Computed values

Calculations on Sb4O2S2TeSe (Cm, No. 8) with HSE06+D3(BJ) yield a cell volume per atom of 22.0 Å3/atom. With GGA-PBEsol, we obtain for GeSi7 (P3m1, No. 156) ((10-10)-plane biaxial strain: -1.5%) a cell volume per atom of 19.9 Å3/atom. Calculations on gamma-lithium metaborate with GGA-PBEsol yield a cell volume per atom of 7.1 Å3/atom. As measured, LiBO2 (P21/c) has a volume of 9.26 Å³/atom (diffraction). Calculations on Nb2GaC MAX phase (P63/mmc) (-1.5% biaxial strain in the (0001) plane) with r²SCAN yield a cell volume per atom of 14.2 Å3/atom. With GGA-PBEsol, we obtain for In3Ni2CuMg3 (P-62m, No. 189) a cell volume per atom of 16.7 Å3/atom. With OFR2, we obtain for wolframite indium orthoniobate a cell volume per atom of 12.1 Å3/atom. Experiment gives it a volume of 11.96 Å³/atom (diffraction). With PET-OMAD-S (machine-learned potential), we obtain for Ta2WMoN4 (P3m1) a cell volume per atom of 10.3 Å3/atom. With r2SCAN+SOC, we obtain for K3FrF4 (Cmmm, No. 65) a cell volume per atom of 21.5 Å3/atom. With MACE-MPA-0 (machine-learned potential), we obtain for Au4MnHf (P4/mmm, No. 123) a cell volume per atom of 17.9 Å3/atom. Calculations on ZnVSc2 (P4/mmm, No. 123) with r2SCAN+rVV10 (remark: not the ground state; doubtful) yield a cell volume per atom of 18.2 Å3/atom. With SG4, we obtain for zinc silicon diarsenide (ZnSiAs2) (R3m, No. 160) ((11-20)-plane biaxial strain: +2%) a cell volume per atom of 21.9 Å3/atom. With GGA-PBEsol, we obtain for GaSb2BAs4 (P3m1, No. 156) a cell volume per atom of 23.6 Å3/atom. With r2SCAN-L, we obtain for PbSn2Ca3Te6 (C2/m, No. 12) a cell volume per atom of 32.9 Å3/atom. With PBEsol0+SOC, we obtain for Al4SnSb2Te (I-42m) a cell volume per atom of 29.1 Å3/atom. With WC, we obtain for LiRbBr2 (Immm, No. 71) (external pressure of 1.5 GPa) a cell volume per atom of 28.6 Å3/atom. As measured, LiRbBr2 (Cmcm) at ambient pressure has a volume of 31.56 Å³/atom (diffraction). Calculations on CaBaTe2 (R3m, No. 160) with SCAN yield a cell volume per atom of 37.9 Å3/atom. With GGA-PBEsol, we obtain for Ga4NPAs2 (Amm2, No. 38) a cell volume per atom of 18.9 Å3/atom. Calculations on Mg2NBr (R3m) with GGA-PBEsol yield a cell volume per atom of 15.4 Å3/atom. With rev-vdW-DF2, we obtain for SnCd4S5 (I4/mmm, No. 139) a cell volume per atom of 21.8 Å3/atom. With r²SCAN, we obtain for Lu3GeS2 (P-3m1, No. 164) a cell volume per atom of 21.0 Å3/atom. Calculations on NbIO4F2 (P1, No. 1) with SCAN+rVV10 yield a cell volume per atom of 14.2 Å3/atom. With LDA, we obtain for Hg2B (P-3m1, No. 164) a cell volume per atom of 17.1 Å3/atom. Calculations on lithium cobalt dioxide (LiCoO2) (Pmmn, No. 59) with HSE yield a cell volume per atom of 7.9 Å3/atom. In the lab, LiCoO2 (R-3m) shows a volume of 8.04 Å³/atom (298 K, diffraction). Calculations on CSi3 (P2/m) with r²SCAN yield a cell volume per atom of 13.6 Å3/atom.